Calculated properties

At the r²SCAN+rVV10 level, an atomically thin sheet of Co2AsTe2 (P63/mmc, no. 194) (4 ML) shows a cleaving energy of 0.44 J/m². At the r2SCAN level, Zn substituting for In in a sheet of InGeS3 (1 in 8) shows a total spin magnetic moment of the cell of 1 Bohr magnetons and a largest single-site spin moment (m_max) of 0.043 Bohr magnetons. At the optPBE-vdW level, Te-site Bi (BiTe) in Li8N2Te (I41md, no. 109) (substituted fraction x = 1/4) shows an energy of substitution of 2.21 eV. According to r2SCAN, a neutral vacant Cu site (VCu) (next to 8 Al, 5 Cu and 1 Mn) in MnCu3Al4 (P4/mmm, no. 123) (supercell of 32 atoms) has an average outward displacement of the defect's nearest neighbors of -0.051 Å and a largest atomic shift in the host crystal of 0.118 Å. At the r²SCAN+SOC level, the (1 0 0) facet of AgCu (P4/nmm, no. 129) (5.7 Å thick film) shows a theoretical electronic band gap of 0.00 eV. At the PBEsol level, a neutral vacant Ga site (VGa) (site 5 of 6) in Ga6Al2AsSb7 (P3m1, no. 156) (48-atom supercell, elemental reference states) shows a defect formation energy of 2.15 eV. According to rev-vdW-DF2, Hf5Ti2C3N4 (R3m, no. 160) has a D(E) averaged from about 0.4 eV below to about 0.4 eV above EF of 0.280 states/eV per atom. According to r2SCAN, a neutral W-on-Al antisite (site 1 of 6) in TiNbW2Al12 (Pmmm) (32-atom cell) has an average outward displacement of the defect's nearest neighbors of -0.008 Å and a largest atomic shift in the host crystal of 0.023 Å. At the PBEsol level, the (1 1 0) facet of MgAu2Bi (P4/mmm, no. 123) (7.3 Å thick film) (remark: doubtful) shows a work function φ of 4.21 eV. According to HSE06, a neutral vacant S site (VS) (3-fold site) in Sr2SiS4 (Ama2, no. 40) (28-atom supercell, elemental reference states) has a defect formation energy of 3.11 eV. According to HSE06, Ga substituting for Hg in MgHg3Te4 (P-43m) (1 in 12) has a theoretical largest gap near EF of 0.638 eV and a theoretical energy separation between the highest filled and lowest empty states of 0.000 eV. At the HSE06 level, MgTlF3 (Pm-3m) shows a theoretical largest gap near EF of 5.257 eV and a theoretical energy separation between the highest filled and lowest empty states of 5.257 eV. At the r2SCAN level, Ti-site Hf (HfTi) (6-fold site) in Ti3Ni4Si4 (C2/m, no. 12) (substituted fraction x = 1/9) shows an energy of substitution of -0.38 eV. According to HISS, the (1 0 0) facet of CsGdTe4 (P4/nbm, no. 125) (6.8 Å thick film) has a theoretical electronic band gap of 1.77 eV. At the HSE06 level, a neutral Ga-on-Cu antisite (GaCu) in Ni3Cu2Ga (Cmmm, no. 65) (36-atom supercell, elemental reference states) (remark: doubtful: it includes the strain energy of another functional's geometry) shows a defect formation energy of -1.47 eV. At the r2SCAN level, a neutral Ba vacancy in BaHfP2 (R-3m) (28-atom cell) shows a D(E) averaged from about 0.4 eV below to about 0.4 eV above EF of 0.313 states/eV per atom. At the r2SCAN level, Ti substituting for V in LaVO4 (P21/c) (1 in 4) (remark: doubtful: two programs disagree under PBEsol) shows an energy of substitution of 1.43 eV. According to HSE06, Nb-site Sb (SbNb) in ScNbO4 (Pnc2, no. 30) (substituted fraction x = 1/8) has a theoretical largest gap near EF of 4.826 eV and a theoretical energy separation between the highest filled and lowest empty states of 4.826 eV. In experiments on undoped ScNbO4 (monoclinic wolframite-type, P2/c), the band gap is 4.8 eV (powder, UV-vis diffuse reflectance). According to r2SCAN, a neutral vacant Hf site (VHf) (8-fold site) in Hf5In3 (P63/mcm, no. 193) (supercell of 32 atoms) has a D(E) averaged from about 0.4 eV below to about 0.4 eV above EF of 0.810 states/eV per atom. According to r²SCAN+rVV10, Bi-site Ge (GeBi) in BiAlO3 (P4mm, no. 99) (substituted fraction x = 1/8) (remark: doubtful) has a theoretical largest gap near EF of 0.916 eV. At the HSE06 level, the (1 0 0) facet of ZrTiSn (I4/mmm, no. 139) (4.0 Å thick film) shows a theoretical electronic band gap of 0.00 eV. At the PBEsol level, Br-site Se (SeBr) in Y2O2BrI (P4mm, no. 99) (substituted fraction x = 1/4) (remark: doubtful: differences from other cells or methods may come from unequal k-meshes, smearings or other settings) shows a largest single-site spin moment (m_max) of 0.804 Bohr magnetons. According to PBEsol, La3Mn2N5 (Immm, no. 71) (remark: not the ground state) has an average volume per atom of 13.8 Å³ per atom. At the LDA level, the (11-20) facet of SrAgCu (P-6m2, no. 187) (6.7 Å thick film) (remark: doubtful) shows a D(E) averaged from about 0.2 eV below to about 0.2 eV above EF of 0.362 states/eV per atom. According to r²SCAN+SOC, Ir-site Cu (CuIr) in A15 Mo3Ir (substituted fraction x = 1/8) has an energy of substitution of 0.96 eV. According to WC, a neutral In-on-Bi antisite (InBi) in Ag4InBi (F-43m, no. 216) (supercell of 24 atoms) has a theoretical energy separation between the highest filled and lowest empty states of 0.000 eV. According to PBEsol, K2PdS2 (Cmc21) has a theoretical minimum direct energy gap of 1.520 eV. At the PBEsol level, a neutral Ag-on-Cu antisite in AgCuAsO4 (I-4) (28-atom cell) shows a largest single-site spin moment (m_max) of 0.484 Bohr magnetons. According to HSE06, Rb4Cd2PbSn (Amm2) has a theoretical electronic band gap of 0.44 eV. According to HSE06, PaO2 (Fm-3m, no. 225) has a theoretical electronic band gap of 0.00 eV. According to HSE06, AuCu2Zn (I-4m2, no. 119) (remark: doubtful: it includes the strain energy of another functional's geometry) has an enthalpy of formation of -0.15 eV/atom. According to r2SCAN, Sb-site Sn (SnSb) in Al5As3Sb2 (Cm, no. 8) (substituted fraction x = 1/6) (remark: doubtful: the moment doesn't fit the electron count, so bands are partly filled on this k-mesh) has a total spin magnetic moment of the cell of 0.667 Bohr magnetons and a largest single-site spin moment (m_max) of 0.099 Bohr magnetons.